- In2GaPAs2 (P3m1), +3% uniaxial strain along [0001]: HSEsol computed direct gap E_g,dir 0.413 eV
- HfSeTe, sheet: DFT-r2SCAN computed direct gap E_g,dir 1.023 eV
- Hg₂BaSi₂Se₇ (Pc, No. 7), (001) in-plane biaxial strain of +3%: HSE06@PBE computed direct gap E_g,dir 1.887 eV
- wurtzite AlAs (P6₃mc, No. 186): DFT-HSE06 computed direct gap E_g,dir 2.565 eV; vs observed: AlAs (F-43m): smallest direct gap = 3.02 eV (at room temperature)
- NbScO₄ (P4̄m2, No. 115), under an applied pressure of 5 GPa: DFT-PBE computed direct gap E_g,dir 2.186 eV; vs observed: NbScO4 (monoclinic wolframite-type, P2/c) at ambient pressure: band gap = 4.8 eV (powder, UV-vis diffuse reflectance)
- Zr₂SrBaO₆ (P4/mmm, No. 123), (001) in-plane biaxial strain of +1.2%: PBE0@PBE computed direct gap E_g,dir 6.041 eV
- PbTl₄Te₃ (I4/mcm, No. 140), (001) in-plane biaxial strain of +0.75%: DFT-PBEsol computed direct gap E_g,dir 0.157 eV; vs observed: unstrained PbTl4Te3 (tetragonal, I4/mcm): band gap = 0.19 eV (single crystal, ellipsometry / UV-vis diffuse reflectance)
- Sn₂PbBaO₆ (P4/mmm, No. 123), ε_[001] = +1%, uniaxial: PBE0 computed direct gap E_g,dir 4.114 eV
- InB6N7 (Fmm2): DFT (LDA) computed direct gap E_g,dir 3.263 eV
- HgCd₃Te₄ (Cm, No. 8), (100) in-plane biaxial strain of +2%: DFT (LDA) (remark: doubtful: the gap is so narrow that the bands may be crossed or inverted) computed direct gap E_g,dir 0.165 eV; vs observed: Cd0.75Hg0.25Te (alloy, F-43m): optical gap = 1.15 eV (film, electrodeposited as x = 0.72, annealed at 300 C with Hg loss, optical absorption)
- β-Ga₂O₃ (C2/m, No. 12), (001) in-plane biaxial strain of +2.4%: DFT-r2SCAN computed direct gap E_g,dir 2.580 eV; vs observed: unstrained Ga2O3 (β, C2/m): smallest direct gap = 4.9 eV (ARPES)
- SiC (P6₃mc, No. 186), (0001) in-plane biaxial strain of +0.5%: HSE06@PBE computed direct gap E_g,dir 4.133 eV; vs observed: unstrained SiC (cubic, F-43m): smallest direct gap = 6.0 eV (300 K)
- RuS2 (Pa-3), on the lattice of RuSe2: DFT-PBEsol computed direct gap E_g,dir 0.673 eV; vs observed: unstrained RuS2 (Pa-3): smallest direct gap = 1.85 eV
- SnHf₂O₆ (P3̄m1, No. 164), under an applied pressure of 10 GPa: DFT-r2SCAN computed direct gap E_g,dir 3.868 eV
- BiSbSe₂Te, 2D form, strained -1% along both in-plane axes: PBE0@PBE computed direct gap E_g,dir 2.178 eV
- SrSi₆N₈ (Imm2, No. 44), shear strain of +4.5% between the [001] and [100] directions: PBE0@PBE computed direct gap E_g,dir 5.434 eV
- cubic TiBaO₃ (Pm3̄m, No. 221), shear strain of +1.8% between the [110] and [001] directions: DFT (LDA) computed direct gap E_g,dir 1.775 eV; vs observed: unstrained TiBaO3 (Pm-3m): band gap = 3.41 eV (thermal gap from high-temperature equilibrium conductivity (above 600 C), conductivity minimum vs PO2)
- HfZrSi2O8 (P2): r2SCAN0 computed direct gap E_g,dir 6.863 eV
- Zr₃Mg₂O₈ (P6₃mc, No. 186): PBE0 computed direct gap E_g,dir 6.508 eV
- BaAlSiH (P3m1), -2.4% biaxial strain in the (0001) plane: DFT-HSE06 computed direct gap E_g,dir 1.904 eV
- Sn₂SiS₄ (P2₁/c, No. 14), ε_[010] = +3%, uniaxial: HSE06@PBE computed direct gap E_g,dir 2.677 eV; vs observed: unstrained Sn2SiS4 (monoclinic, P21/c): band gap = 2.0 eV
- WS₂, 2D form: DFT-PBEsol computed direct gap E_g,dir 1.940 eV
- SnSi₂Ge₃ (Imm2, No. 44), ε_[010] = -3%, uniaxial: DFT-HSE06 computed direct gap E_g,dir 1.098 eV
- InAlPSb (P-4m2), on the lattice of InAlAsSb: DFT-HSE06 computed direct gap E_g,dir 0.767 eV